[r2SCAN] PdCu4Zn2 (I4/mmm): volume = 12 A^3/atom
[r2SCAN] K2NiF4-type barium orthoplumbate: volume = 18 A^3/atom [experiment: volume = 17.53 Å³/atom (diffraction)]
[r2SCAN] ScHf3Ni2 (Fmm2): formation enthalpy = -0.3 eV/atom
[r²SCAN+rVV10] Y3CdN (Pm-3m): density = 5.88 g cm⁻³, E_coh = 4.86 eV/atom, DOS at EF = 0.359 per eV per atom
[r²SCAN, averaged at 300 K] La2SiO4Te (Pbcm): average hole effective mass = 0.98 m₀
[r2SCAN] Ru3Al2Si2 (I4/mmm): density = 7.60 g cm⁻³, energy above the convex hull of competing phases = 88 meV per atom, E_coh = 5.71 eV/atom, DOS at EF = 0.11 per eV per atom
[PBEsol] SrCo2P2 (I4/mmm) (remark: the magnetic order is undecided): largest atomic magnetic moment = 0.33 Bohr magnetons, magnetization = 0.10 T, magnitude of the spin polarization at the Fermi level = 33 %, min(E_non-FM) − EFM = 1 meV per magnetic atom
[PBEsol] (100)-oriented Nb6GaTe surface (Pm-3): work function = 3.9 eV
[the learned potential PET-MAD, at its own relaxed structure and not DFT's] ScGa2Se3Br2 (P-3m1): volume V after geometry optimisation with a machine-learned force field = 27.48 A^3/atom, E_f (MLIP energies, MLIP-relaxed geometries) = -1.204 eV/atom, ΔE_MLIP vs. competing phases (all phases MLIP-relaxed) = 55 meV per atom
[r2SCAN] Hf2MoTc3 (R-3m): formation enthalpy = -0.3 eV/atom
[r2SCAN] NaSn2P2 (R-3m): formation enthalpy = -0.3 eV/atom
[r2SCAN] Ba7B16O31 (C2): calculated band-gap energy = 3.9 eV
[r²SCAN+rVV10] KSnCl3 (Pnma): highest Γ-point phonon frequency without LO–TO splitting = 294 cm^-1
[r2SCAN] Sr3Ga2N4 (Pnnm): formation enthalpy = -0.7 eV/atom
[r2SCAN] Na6SnAs (P321): net magnetization = 0.0 μB per atom
[phonons alone in PBEsol, at 300 K] Li4Ni5Al9 (P-3m1): electron mean free path at 300 K = 17.4 nm